With PBE, we obtain for WGeSi (space group Cm) (-1% biaxial strain in the (001) plane) a calculated Eg of 0.00 eV.

Calculations on rock-salt CsBr ((001) in-plane biaxial strain of -4.5%, no out-of-plane cell relaxation) with PBE+D4 yield an energy relative to the unstrained structure of 24.31 meV per atom and a half-trace of the in-plane stress tensor (compression negative) of -2.026 GPa.

With HSE06, we obtain for a sheet of VTe2 a maximum local spin moment of 1.776 μ_B.

Calculations on Si2GeO6 (space group C222) (+1.6% [100] uniaxial strain) with PBE yield an a of 5.250 Å, a lattice parameter b of 9.080 Å, a lattice constant c of 5.650 Å, a crystal density of 2.772 g/cc, an average distance from each atom to its closest neighbor of 1.640 Å and a shortest bond length from Ge to its first coordination sphere of 1.746 Å.

With PBE, we obtain for ordered Cd0.5Mg0.5Te (space group P3m1) a calculated Eg of 1.27 eV.

Calculations on AgCd (space group Fd-3m) with PBEsol (remark: without LO-TO splitting) yield an ω_max(Γ) of 141 1/cm.

Calculations on TaMo2ReS8 (space group Pmm2) (-0.5% equibiaxial strain in (010)) with r2SCAN+D3(BJ) yield an energy relative to the unstrained structure of 0.846 meV per atom and a half-trace of the in-plane stress tensor (compression negative) of -1.422 GPa.

With LAK, we obtain for ordered Pt2Si0.25Ge0.75 (space group P-6m2) (remark: doubtful: it includes the strain energy of another functional's geometry) an E_form of -0.26 eV atom⁻¹.

With PBEsol, we obtain for Zn7S4Se3 (space group R3m) an average volume per atom of 20.6 Å3/atom.

With GW (G0W0@PBE), we obtain for LiSbO2 (space group R-3m) a calculated direct gap Eg,dir of 1.714 eV.

Measurements on unstrained LiAl (δ, cubic, Fd-3m) find a density of 1.725 g/cm³. Calculations on β-LiAl (space group Fd-3m) (+3% [001] uniaxial strain) with PBE yield a crystal density of 1.740 g/cc, an average distance from each atom to its closest neighbor of 2.761 Å, a shortest bond length from Li to its first coordination sphere of 2.761 Å, a longest Li bond length in the first coordination shell of 2.761 Å and an average Poisson strain of -1.021 %.

Calculations on NiCo3Si8 (space group Cmmm) (-1.6% equibiaxial strain in (010)) with PBE yield an a of 7.463 Å, a lattice parameter b of 10.97 Å, a lattice constant c of 3.735 Å, a crystal density of 4.999 g/cc, an average distance from each atom to its closest neighbor of 2.306 Å and a shortest bond length from Co to its first coordination sphere of 2.296 Å.

With PET-OMAD-S (machine-learned potential), we obtain for BaSr2Sn3O9 (space group P4/mmm) (+0.8% [110] uniaxial strain) an energy relative to the unstrained structure of 0.595 meV per atom and a stress along the uniaxial loading direction (positive for tension) of 1.764 GPa.

With PW91, we obtain for B2NP (space group R3m) a calculated Eg of 0.37 eV.

With PBEsol, we obtain for an ultrathin sheet of Ta2PdS6 a vacuum work function of 5.52 eV.

Experimentally, Se (P21/c) has a volume of 30.28 Å³/atom (diffraction). Calculations on Se (space group P21/c) with PET-OMat-S+D3(BJ) (machine-learned potential) yield an average volume per atom of 29.6 Å3/atom.

Calculations on spinel CdIn2O4 (space group Fd-3m) (+2.25% equibiaxial strain in (110)) with PBE yield a calculated Eg of 0.74 eV.

When Si3N4 (P63/m) is measured, the formation enthalpy is -828 kJ/mol (powder, 298.15 K, fluorine combustion calorimetry). With r2SCAN, we obtain for β-Si3N4 (initial structure: P63/m) (remark: doubtful: it includes the strain energy of another functional's geometry) an E_form of -1.33 eV atom⁻¹.

Calculations on CuSe3 (space group P4/mmm) with PBE (remark: doubtful) yield an electronic density of states near the Fermi level (within about 0.2 eV) of 0.361 states/eV per atom.

With HSE06@PBE, we obtain for BaSnGe3O9 (space group P-6c2) a calculated Eg of 4.80 eV.

Calculations on an ultrathin sheet of NbSe2 (biaxial in-plane strain ε = -1.2%) with PET-MAD-S 1.6 (machine-learned potential) yield an energy relative to the unstrained structure of 3.000 meV per atom and a mean normal membrane stress (tension positive) of -1.152 N/m.

Calculations on ordered Ga0.5Al0.5As0.5Sb0.5 (space group Pmm2) with PET-MAD-S 1.6 (machine-learned potential) yield an E_form of -0.36 eV atom⁻¹.

In experiments on Ir (Fm-3m), the longitudinal speed of sound is 5.444 km/s (298 K, quasi-isotropic) and the Debye temperature is 420 K (calorimetric, fit of specific heat). In experiments on Ir (fcc, Fm-3m), the transverse speed of sound is 3050 m/s. Calculations on hcp Ir (space group P63/mmc) with PBEsol yield a polycrystalline longitudinal elastic wave velocity vl of 5.168 km/s, a polycrystalline shear wave velocity of 2.673 km/s and a ΘD (elastic) of 368.3 K.

With PBE, we obtain for NbW2Mo (space group Cmm2) ((010) in-plane biaxial strain of -3%, no out-of-plane cell relaxation) a calculated Eg of 0.00 eV.